DFT results

TaWAl<sub>10</sub> (P312), under uniaxial strain of +2.4% in the [11-20] direction, other dimensions fixed by EAM (force field) -> elastic strain energy 2.504 meV per atom, stress along the uniaxial loading direction (positive for tension) 1.430 GPa
In2Ga2AlP5 (Cm) by PBE -> calculated electronic band gap 1.48 eV
MnFeCo2 (P4mm) by r²SCAN -> DOS within ~0.2 eV of E<sub>F</sub> 0.745 states/eV per atom, avg. Fermi velocity v<sub>F</sub> 3.256 10⁵ m/s, spin polarization near E<sub>F</sub> -31.17 %, largest local spin magnetic moment μ<sub>spin</sub> 2.951 Bohr magnetons
TiTaO<sub>4</sub> (Cmmm), -3% uniaxial deformation along [010] by CHGNet 0.3.0 (machine-learned potential) -> elastic strain energy 5.914 meV per atom, stress along the uniaxial loading direction (positive for tension) -5.139 GPa
CuAu-ordered Ga<sub>2</sub>AsSb by PBEsol -> minimum optical phonon frequency ω<sub>min</sub> at the Γ point (imaginary modes negative) 58.56 1/cm
TaVO<sub>5</sub> (P2/m) by PBEsol -> E<sub>form</sub> -2.51 eV atom⁻¹
wurtzite ZnS (P63mc) by MACE-MPA-0+D3(BJ) (machine-learned potential) -> elastic constant C<sub>44</sub> 24.67 GPa, ν (Hill average) 0.327, longitudinal acoustic velocity (polycrystalline average) 5.340 km/s, polycrystalline shear wave velocity 2.709 km/s, elastic Debye temperature θ<sub>D</sub> 335.6 K [measured: C44 28.6 GPa, Poisson's ratio 0.31 (single crystal); ZnS (F-43m): transverse speed of sound 2.78 km/s (from the shear modulus and density); ZnS (sphalerite, F-43m): longitudinal speed of sound 5.31 km/s (mean value for mineral); ZnS (zinc blende, F-43m): Debye temperature 329 K (from elastic constants)]
In<sub>2</sub>GaP<sub>3</sub> (Imm2) by HSE06@PBE -> calculated electronic band gap 1.78 eV
Ga<sub>3</sub>AsSb<sub>2</sub> (Imm2), +0.5% uniaxial deformation along [010] by BLYP -> volume 30.2 Å³ per atom
Al<sub>2</sub>B<sub>3</sub>N<sub>4</sub>P (Cm) by GLLB-SC -> m<sub>e</sub>* 0.73 m₀
NdNi2Ge2 (I4/mmm) by LAK -> DOS within ~0.2 eV of E<sub>F</sub> 0.853 states/eV per atom, spin polarization near E<sub>F</sub> -30.10 %, largest local spin magnetic moment μ<sub>spin</sub> 2.882 Bohr magnetons
AlGaN2 (P3m1), on the lattice of AlInN2 by MS2 -> calculated electronic band gap 1.64 eV
Cu3Au-type AuAg<sub>3</sub> by PW91 (remark: doubtful) -> avg. Fermi velocity v<sub>F</sub> 11.09 10⁵ m/s
rock-salt CsF (Fm-3m) by LDA -> calculated electronic band gap 5.42 eV [measured: band gap 9.8 eV (rock salt, mostly low-temperature values)]
Eu<sub>7</sub>F<sub>12</sub>ClBr (P-6) by PBE+U -> lattice parameter along the a axis 10.20 angstrom, c-axis length 3.993 angstrom
double perovskite barium yttrium niobate by GW (G0W0@PBE) -> calculated direct band gap 4.386 eV [measured: band gap 3.8 eV (powder, diffuse reflectance)]
LaSc<sub>2</sub>AlN<sub>4</sub> (P2/m), keeping the YSc<sub>2</sub>AlN<sub>4</sub> lattice by PBE -> compression modulus 233 GPa
Ti2CS2 (I4/mmm) by LDA -> E<sub>form</sub> -0.85 eV atom⁻¹
HgSiSb2 (R3m), at 3 GPa by PBE -> dilatation ΔV/V -6.052 %
ZrPtSi (F-43m) by GW (G0W0@PBE) -> calculated electronic band gap 1.64 eV
Li<sub>2</sub>CoMn<sub>3</sub>O<sub>8</sub> (R-3m), +1% uniaxial deformation along [11-20] by MACE-MPA-0 (machine-learned potential) -> volume 10.2 Å³ per atom
Y<sub>3</sub>ScCu<sub>4</sub> (Im-3m), +3% (001) biaxial strain by LDA (remark: doubtful: the k-mesh, or the interpolation on it, may be too coarse) -> DOS within ~0.2 eV of E<sub>F</sub> 0.650 states/eV per atom
indium(II) telluride, 2D form by LDA -> EA 4.45 eV
GeSi<sub>3</sub> (P-6m2), -0.75% (11-20) biaxial strain by PBEsol -> lattice parameter along the a axis 3.853 angstrom, c-axis length 12.69 angstrom, theoretical density 3.175 g/cm^3, ⟨d<sub>NN</sub>⟩ 2.357 angstrom, shortest Si nearest-neighbour distance 2.346 angstrom, d<sub>max</sub> from Si to its first coordination shell 2.404 angstrom